First-principles data

## HfMg5 [P2/m]
PBEsol results
volume: 21.7 Å³ per atom

## TlMgRbF4 [I4mm, no. 107]
LDA results
volume: 15.1 Å³ per atom

## zinc blende magnesium selenide [F-43m, no. 216], at 1.5 GPa
r2SCAN results
volume: 25.5 Å³ per atom

## AuCaF5 [P-1, no. 2], +1% biaxial strain in the (001) plane
PBEsol results
volume: 17.7 Å³ per atom

## MgSi2O5 [Cmcm, no. 63]
PET-MAD-S 1.6 (machine-learned potential) results
volume: 9.5 Å³ per atom

## CdZnO2 [P-4m2]
PBEsol results
volume: 13.9 Å³ per atom

## ordered Ga0.25Al0.75As [P-43m, no. 215], -3% biaxial strain in the (001) plane
r2SCAN results
volume: 22.1 Å³ per atom

## Al6PSb5 [Pmm2]
r2SCAN results
volume: 27.8 Å³ per atom

## Si2S3O [C2, no. 5]
PET-OMAD-S (machine-learned potential) results
volume: 20.3 Å³ per atom

## trigonal selenium, -2% biaxial strain in the (0001) plane
r²SCAN+D3(BJ) results
volume: 26.2 Å³ per atom
observed: unstrained Se (P3121): volume = 26.10 Å³/atom (diffraction)

## SnAg2Cl6 [R-3, no. 148]
r²SCAN+SOC results
volume: 25.8 Å³ per atom

## ordered Ta0.5Nb1.5Rh2In [Amm2, no. 38]
r2SCAN results
volume: 16.9 Å³ per atom

## Zn3BeSe4 [Pm, no. 6], +0.8% biaxial strain in the (010) plane
PBEsol results
volume: 21.1 Å³ per atom

## CuMo3 [P2/m, no. 10]
PBEsol results
volume: 14.5 Å³ per atom

## HgYCsBr6 [P312, no. 149], at 3 GPa
r2SCAN results
volume: 34.4 Å³ per atom

## cubic Ca2Sn [Fm-3m], -1% uniaxial strain along [001]
PBEsol results
volume: 34.5 Å³ per atom